Calculated properties

## Chevrel-phase NdMo6Se8
PBEsol results
E_f: -0.8 eV/atom

## CaIrO3 (space group I4/mcm, #140)
PBE results
E_f: -1.6 eV/atom

## Ag2NiSn (space group Pmm2)
r2SCAN results
remark: doubtful: it includes the strain energy of another functional's geometry
E_f: 0.1 eV/atom

## Na4Mg2SeS3 (space group Pmm2, #25)
r2SCAN results
mass per unit volume: 2.071 g/cm³
average nearest-neighbor distance: 2.643 angstrom

## tetragonal BiOCl (space group P4/nmm, #129), pressure: 8 GPa
HSE06@PBE results
calculated Eg (direct): 4.120 eV
experiment: BiOCl (P4/nmm) at ambient pressure: smallest direct gap = 3.5 eV (298 K, optical absorption)

## Li5FeSi2O8 (space group C2, #5)
PBE+U results
net magnetic moment μ: 0.3 Bohr magnetons per atom

## wurtzite BAs (space group P63mc, #186)
PW91 results
E_f: 0.0 eV/atom

## CdZn3O4 (space group P3m1, #156), -1.5% isotropic strain within the (0001) plane
HSE06@PBE results
calculated Eg (direct): 1.695 eV
experiment: CdZn3O4 (alloy, P63mc): band gap = 2.46 eV (film, near-band-edge luminescence)

## GaMgInO4 (space group R3m, #160)
B3LYP results
calculated Eg (direct): 4.203 eV

## FeAsS (space group P21/c)
HSE06 results
calculated E_gap: 1.4 eV
experiment: band gap = 0.78 eV

## ScGaO3 (space group Cm, #8)
PBEsol results
volume: 12 Å^3/atom

## RhCo4Ag (space group P-6, #174), +4.5% isotropic strain within the (10-10) plane
MACE-MPA-0 (machine-learned potential) results
energy difference ΔE with respect to the unstrained lattice: 39.26 meV/atom
average in-plane stress (tensile positive): 10.39 GPa

## Sr2BN2I (space group R-3m, #166)
PBEsol results
mass per unit volume: 4.144 g/cm³
average nearest-neighbor distance: 2.086 angstrom
a-axis lattice constant: 4.136 angstrom
lattice parameter c: 27.67 angstrom
average I-site bond length (6 nearest neighbors): 3.441 angstrom
experiment: Sr2BN2I (monoclinic): density = 3.936 g/cm³ (calculated from X-ray cell)

## YAl3O6 (space group R3, #146), under uniaxial strain of +0.8% in the [0001] direction
r2SCAN results
electron band mass: 0.47 m₀

## Co3Ni2Si10 (space group C2/m, #12), under +2.25% shear between [100] and [010]
LDA results
density of states within about 0.4 eV of the Fermi energy: 0.205 states/eV per atom
energy difference ΔE with respect to the unstrained lattice: 1.094 meV/atom
shear stress: 1.248 GPa

## B2 IrAl (space group Pm-3m, #221)
r2SCAN results
volume: 13 Å^3/atom